Calculated properties

Calculations on the (100) surface of In2GaAs3 (I-4m2) (8.4 Å film) with GGA-PBEsol yield a valence band maximum below the vacuum level of 4.88 eV.

With PW91, we obtain for the (11-20) surface of BeZn2S2Se (P3m1) (7.5 Å film) a valence band maximum below the vacuum level of 5.98 eV.

Calculations on the (11-20) facet of ordered Mg0.2Cd0.6Zn0.2Te (R3m) (9.0 Å thick film) with GGA-PBEsol yield a valence band maximum below the vacuum level of 5.39 eV.

In experiments on the (110) surface of GaP (F-43m), the ionisation energy is 6.01 eV ((110) face). Calculations on the (110) facet of zinc-blende gallium(III) phosphide (F-43m) (7.8 Å thick film) with GGA-PBE yield a valence band maximum below the vacuum level of 5.37 eV.

In the lab, KI (Fm-3m) shows an ionisation energy of 7.3 eV (photoemission threshold). With GGA-PBEsol, we obtain for the (001) facet of potassium iodide (KI) (Fm-3m) (14.0 Å thick film) a valence band maximum below the vacuum level of 5.74 eV.

Calculations on the (010) facet of ordered Si0.5Sn0.5 (Cm) (4.2-Å-thick slab passivated with hydrogen) with r²SCAN yield a valence band maximum below the vacuum level of 5.09 eV.

With GGA-PBEsol, we obtain for the (11-20) facet of ordered Sr0.5Ca0.5O (P-6m2) (6.8 Å thick film) a valence band maximum below the vacuum level of 2.22 eV.

With GGA-PBEsol, we obtain for the (010) facet of InGa2P3 (indium gallium phosphide) (Imm2) (17.7 Å thick film) a valence band maximum below the vacuum level of 5.25 eV.

With rVV10, we obtain for the (11-20) facet of B2NP (R3m) (5.8 Å thick film) a valence band maximum below the vacuum level of 5.47 eV.

With HSE06@PBE, we obtain for the (010) facet of PbZnS2 (lead zinc sulfide) (Cm) (7.5 Å thick film) (remark: doubtful: the cells may differ in a second way, such as a distortion that only some of them made, so their differences needn't come from the stated change) a valence band maximum below the vacuum level of 5.81 eV.

Calculations on the (11-20) facet of ordered Ga0.5In0.5As0.5Sb0.5 (P3m1) (6.6 Å thick film) with HSE yield a valence band maximum below the vacuum level of 5.43 eV.

Calculations on the (100) facet of As2Ga3N (Imm2) (5.7 Å thick film) with r²SCAN yield a valence band maximum below the vacuum level of 5.40 eV.

In the lab, the (110) surface of GaSb (F-43m) shows an ionisation energy of 4.91 eV ((110) face). Calculations on the (110) facet of zinc-blende gallium antimonide (F-43m) (6.6 Å thick film) with HSE yield a valence band maximum below the vacuum level of 4.97 eV.

Measurements on the (10-10) surface of ZnO (P63mc) find an ionisation energy of 8 eV ((10-10) face). With DFT-LDA, we obtain for the (10-10) facet of wurtzite zinc(II) oxide (8.5 Å thick film) a valence band maximum below the vacuum level of 6.17 eV.

With GGA-PBEsol, we obtain for the (11-20) facet of ordered CuIn0.5Ga0.5O2 (P-3m1) (7.8 Å thick film) a valence band maximum below the vacuum level of 4.66 eV.

Experimentally, CsI (Pm-3m) has an ionisation energy of 6.45 eV (photoelectric threshold). Calculations on the (110) facet of cubic cesium iodide (13.2 Å thick film) with HSE06@PBE yield a valence band maximum below the vacuum level of 5.61 eV.

Calculations on an isolated sheet of Ga2In4SSe5 with GGA-PBEsol (remark: doubtful) yield a valence band maximum below the vacuum level of 5.99 eV.

With r²SCAN+rVV10, we obtain for the (110) surface of K2Se3 (Cmc21) (17.9 Å film) a valence band maximum below the vacuum level of 4.43 eV.

Calculations on the (11-20) facet of ordered Ga0.5Al0.5N (P3m1) (9.5 Å thick film) with GGA-PBE yield a valence band maximum below the vacuum level of 5.80 eV.

Calculations on the (11-20) facet of GeSeSn2Te2 (P3m1) (8.7 Å thick film) with GGA-PBEsol yield a valence band maximum below the vacuum level of 4.64 eV.

Calculations on the (010) surface of Al3PAsSb (Cm) (6.1 Å film) with GGA-PBE yield a valence band maximum below the vacuum level of 5.13 eV.

When WS2 (R3m) is measured, the ionisation energy is 5.74 eV (film, 1 layer). Calculations on a sheet of WS2 (P63/mmc) (1 layer) with PBE+D3(BJ) yield a valence band maximum below the vacuum level of 5.65 eV.

With HSE06@PBE, we obtain for a sheet of PbHgTe2 (R3m) (2 layers) (remark: doubtful) a valence band maximum below the vacuum level of 5.42 eV.

Calculations on the (11-20) surface of Li5NCl2 (R-3m) (5.4 Å film) with GGA-PBEsol yield a valence band maximum below the vacuum level of 3.17 eV.

Experiment gives CdS (P63mc) an ionisation energy of 7.26 eV (photoemission). With GGA-PBEsol, we obtain for the (10-10) facet of greenockite (cadmium sulphide) (3.6 Å thick film) a valence band maximum below the vacuum level of 5.75 eV.

With DFT-LDA, we obtain for the (0001) facet of beta-germanium(IV) nitride (4.6 Å thick film) a valence band maximum below the vacuum level of 6.24 eV.

With GGA-PBE, we obtain for the (010) surface of Ga2Al3P3As2 (Cm) (7.8 Å film) a valence band maximum below the vacuum level of 5.44 eV.

Calculations on an isolated sheet of GaIn5Se4Te2 with GGA-PBE yield a valence band maximum below the vacuum level of 5.66 eV.

With HSEsol, we obtain for the (10-10) surface of wurtzite BP (P63mc) (11.1 Å film) a valence band maximum below the vacuum level of 5.49 eV.

With r²SCAN, we obtain for an isolated sheet of TiSnS4 (titanium tin sulfide) (C2/m) (1L nanosheet) a valence band maximum below the vacuum level of 6.66 eV.

With GGA-PBE, we obtain for the (11-20) facet of ordered Ga0.2Al0.8Sb (R3m) (8.8 Å thick film) a valence band maximum below the vacuum level of 4.79 eV.

With DFT-LDA, we obtain for an isolated sheet of Bi5SbTe9 a valence band maximum below the vacuum level of 5.48 eV.